Formula & Space group & experiment & Method & Volume [Å3/atom] \\
\hline
Ti2MoAl & Ama2 & - & DFT (r2SCAN) & 16.0 \\
magnesium molybdate & Cmcm & MgMoO4 (C2/m): volume = 13.23 Å³/atom (293 K, diffraction) & PET-OMAD-S (machine-learned potential) & 13.1 \\